Computed values

| formula | symmetry | theory | remark | result | lab value |
|---|---|---|---|---|---|
| MnMgO2 | I41/amd | r²SCAN+U | - | largest atomic moment 4.19 μB; magnetisation 0.00 T; lead of parallel spins over the best other order -58.6 meV per magnetic atom | - |
| W3CrFe3Ba3O18 | P3 | r²SCAN+U | the magnetic order is undecided | largest atomic moment 3.81 μB; magnetisation 0.00 T; lead of parallel spins over the best other order -148 meV per magnetic atom | - |
| monoclinic wolframite-type cupric tungstate | - | r²SCAN+U+rVV10 | - | largest atomic moment 0.74 μB; magnetisation 0.00 T; lead of parallel spins over the best other order -9 meV per magnetic atom | CuWO4 (P-1): ordered moment 0.67 μB (for Cu) |
| V8WGe | C2/m | r2SCAN meta-GGA | - | largest atomic moment 0.49 μB; magnetisation 0.13 T; size of the spin polarisation at Fermi level 2 %; lead of parallel spins over the best other order 6.7 meV per magnetic atom | - |
| Cr3ScAs3 | R3m | r²SCAN+rVV10 | - | largest atomic moment 3.23 μB; magnetisation 0.29 T; size of the spin polarisation at Fermi level 11 %; lead of parallel spins over the best other order -164 meV per magnetic atom | - |
| AlFeCu2O5 | Cc | r²SCAN+U | - | largest atomic moment 3.81 μB; magnetisation 0.00 T; lead of parallel spins over the best other order -90 meV per magnetic atom | - |
| Co2Au2O5 | P-3m1 | r²SCAN+U | the magnetic order is undecided | largest atomic moment 2.59 μB; magnetisation 0.31 T; size of the spin polarisation at Fermi level 61 %; lead of parallel spins over the best other order 3 meV per magnetic atom | - |
| Cu3HfO5 | P21/c | r2SCAN meta-GGA | - | largest atomic moment 0.59 μB; magnetisation 0.00 T; lead of parallel spins over the best other order -76 meV per magnetic atom | - |
| BaHf5Sn3 | Cmcm | r2SCAN meta-GGA | - | largest atomic moment 0.40 μB; magnetisation 0.00 T; size of the spin polarisation at Fermi level 0.00 %; lead of parallel spins over the best other order -13 meV per magnetic atom | - |
| Ni6NdCa | Pm | r2SCAN meta-GGA | 4f moments left out; the magnetic order is undecided | largest atomic moment 0.38 μB; magnetisation 0.15 T; size of the spin polarisation at Fermi level 36 %; lead of parallel spins over the best other order 3 meV per magnetic atom | - |
| Au2YO4 | C2/c | r2SCAN meta-GGA | - | largest atomic moment 0.44 μB; magnetisation 0.00 T; lead of parallel spins over the best other order -11 meV per magnetic atom | - |
| AlMn2NiLi2O8 | P212121 | r²SCAN+U | - | largest atomic moment 2.65 μB; magnetisation 0.00 T; lead of parallel spins over the best other order -11 meV per magnetic atom | - |
| Ru2ZrO7 | P21/c | r²SCAN+rVV10 | - | largest atomic moment 1.08 μB; magnetisation 0.00 T | - |
| Pd2InF7 | P21212 | r2SCAN meta-GGA | - | largest atomic moment 1.39 μB; magnetisation 0.00 T; lead of parallel spins over the best other order -105 meV per magnetic atom | - |
| Ti3NiN4 | P21/m | r2SCAN meta-GGA | the magnetic order is undecided | largest atomic moment 0.77 μB; magnetisation 0.00 T; size of the spin polarisation at Fermi level 0.00 %; lead of parallel spins over the best other order -2.3 meV per magnetic atom | - |
| GaFe5Mn2N8 | Cm | r2SCAN meta-GGA | - | largest atomic moment 3.18 μB; magnetisation 0.20 T; size of the spin polarisation at Fermi level 98 % | - |